2D layered perovskite Cs$_3$Sb$_2$I$_9$ by BLYP => mean atomic volume 56.8 Å³ per atom [experiment: volume 45.73 Å³/atom (diffraction)]
RbTiO$_5$P in Pna2$_1$ by PBE+D3 => a 13.021 Å, b 6.542 Å, lattice constant c 10.580 Å [experiment: a = 12.995, b = 6.518, c = 10.582 Å (diffraction, on the paper's own axes)]
danburite (CaSi$_2$B$_2$O$_8$) by HSEsol => mean atomic volume 10.3 Å³ per atom [experiment: volume 10.45 Å³/atom (298 K, diffraction)]
rutile SnO$_2$ by r2SCAN+rVV10 => cohesive energy 5.01 eV/atom [experiment: cohesive energy 330 kcal/mol, or 4.77 eV per atom (rutile)]